formula & symmetry & case & experimental value & functional & work function Φ [eV] \\
\hline
Tl2Hf4N3 & No. 164 & (0001) surface & - & DFT-r2SCAN & 4.27 \\
WNiPt & No. 11 & (101) surface, NM calculation & - & DFT-r2SCAN & 4.79 \\
Ni6RuZn & No. 141 & (102) surface & - & DFT-r2SCAN & 5.00 \\
Ac2Ni2Ga & No. 71 & (100) surface, NM calculation & - & DFT-r2SCAN & 2.19 \\
Sr3Nb2O7 & I4/mmm & (103) surface & - & DFT-r2SCAN & 2.78 \\
Zr2As & No. 139 & (112) surface & - & r2SCAN+rVV10 & 3.76 \\
Au2CuAl & No. 225 & (331) surface & - & DFT-PBEsol & 4.80 \\
Li2NbO3 & No. 71 & (001) surface & - & r2SCAN+rVV10 & 2.74 \\
Hf3Zr2Hg4C4 & R-3m & (0001) surface & - & DFT-r2SCAN & 4.36 \\
V3Rh2B4 & No. 71 & (010) surface & - & DFT-r2SCAN & 4.63 \\
K4Nb9O16 & No. 42 & (100) surface & - & DFT-r2SCAN & 1.81 \\
SrSn2Bi & No. 166 & (10-11) surface & - & DFT-r2SCAN & 3.24 \\
MnFe2B & Pnma & (101) surface & - & DFT-r2SCAN & 3.96 \\
IrO3 & No. 204 & (110) surface & - & DFT-r2SCAN & 6.84 \\
KLaTh2Te4 & No. 166 & (01-15) surface & - & DFT-PBEsol & 2.79 \\
FePd5 & No. 65 & (100) surface & - & DFT-r2SCAN & 4.81 \\
perovskite SrIrO3 & Pnma & (210) surface & SrIrO3 (orthorhombic perovskite, Pnma): work function = 5.3 eV (film, XPS secondary electron cut-off) & DFT-r2SCAN & 4.62 \\
Zr2MnGe2 & No. 127 & (100) surface & - & DFT-r2SCAN & 3.98 \\
PaTaC2 & No. 62 & (103) surface & - & DFT-r2SCAN & 3.67 \\
Zr2WOs3 & No. 166 & (10-17) surface & - & DFT-r2SCAN & 3.83 \\
Mn2NbGa & No. 225 & (110) surface & - & DFT-r2SCAN & 4.41 \\
BaPtAu2Ga4 & P4/mmm & (101) surface & - & DFT-PBEsol & 3.08 \\
CaPd5 & No. 191 & (11-20) surface & - & DFT-r2SCAN & 4.39 \\
Ti2N3H2 & No. 166 & (0001) surface & - & r2SCAN+D4 & 2.49 \\
ScPb2 & No. 180 & (11-21) surface & - & DFT-r2SCAN & 3.74 \\
Cr2Si9C9P4 & No. 160 & (11-20) surface, NM calculation & - & DFT-r2SCAN & 4.72 \\
W5Si6 & No. 139 & (110) surface & - & DFT-r2SCAN & 4.52 \\
Rh2GaAl & Fm-3m & (110) surface & - & DFT-r2SCAN & 4.93 \\
Zr2Ti3N6 & No. 65 & (100) surface & - & DFT-r2SCAN & 2.99 \\
TiW4C5 & No. 166 & (01-12) surface & - & DFT-r2SCAN & 4.53 \\
Nb10ZnAl4 & No. 87 & (101) surface & - & DFT-r2SCAN & 3.89 \\
LuAuAl2 & No. 123 & (221) surface & - & DFT-PBEsol & 3.77 \\